Computed values

Compound	Space group	System	Theory	Remark	Result	lab value
Si5C3Ge2	R3m	-	GFN1-xTB (tight binding)	-	average DOS within approximately ±0.2 eV of the Fermi level 0.190 states/eV per atom	-
iron(II) sulfide	-	nanosheet	MACE-MPA-0 (machine-learned potential)	without LO-TO splitting	maximum zone-center phonon frequency (no LO-TO splitting) 417 1/cm	-
3R-MoSe2	R3m	-	PET-MAD-S 1.6+D3(BJ) (machine-learned potential)	without LO-TO splitting	maximum zone-center phonon frequency (no LO-TO splitting) 355 1/cm	MoSe2 (bilayer, P63/mmc): highest zone-centre phonon = 354 cm⁻¹ (few layers, 2 layers, 4 K, near-resonant Raman)
SiGe	P21/m	-1% biaxial strain in the (001) plane	GFN1-xTB (tight binding)	without LO-TO splitting	maximum zone-center phonon frequency (no LO-TO splitting) 447 1/cm	Si0.5Ge0.5 (diamond-type random alloy, Fd-3m): highest zone-centre phonon = 490 cm⁻¹ (film, 300 K, Raman scattering)
Mg2CdZn3O6	Cm	-0.75% uniaxial strain along [001]	DFT (r2SCAN)	doubtful: two programs disagree under PBEsol	hole effective mass mh* harmonically averaged over directions 0.911 m_e	-
MgMn4O8	R-3m	spins ferromagnetic	DFT (r2SCAN)	-	net magnetization 0.93 Bohr magnetons per atom	-
Ga2TeSe	R3m	-	optB88-vdW	-	ΔEf -0.47 eV/atom	-
rutile germanium dioxide	P42/mnm	+1.6% uniaxial strain along [100]	SevenNet-l3i5 (machine-learned potential)	-	lowest zone-center optical phonon frequency (negative if imaginary) 160.2 1/cm	-
HfWTe8	P422	-0.75% biaxial strain in the (001) plane	revPBE	-	average DOS within approximately ±0.2 eV of the Fermi level 0.294 states/eV per atom	-
LuTiSi2O7	C2/c	-	SevenNet-l3i5 (machine-learned potential)	-	lowest zone-center optical phonon frequency (negative if imaginary) 67.61 1/cm	-
SnGeSi6	R3m	-	DFT-LDA	-	theoretical bandgap energy 0.19 eV	-
Nb3GeO8	P4/mmm	-	DFT (PBE)	-	mass per unit volume 6.213 g/cm³; average nearest-neighbor distance 2.106 angstrom; a 3.533 angstrom; mean bond length between the Nb site and its 8 nearest neighbours 2.151 angstrom	-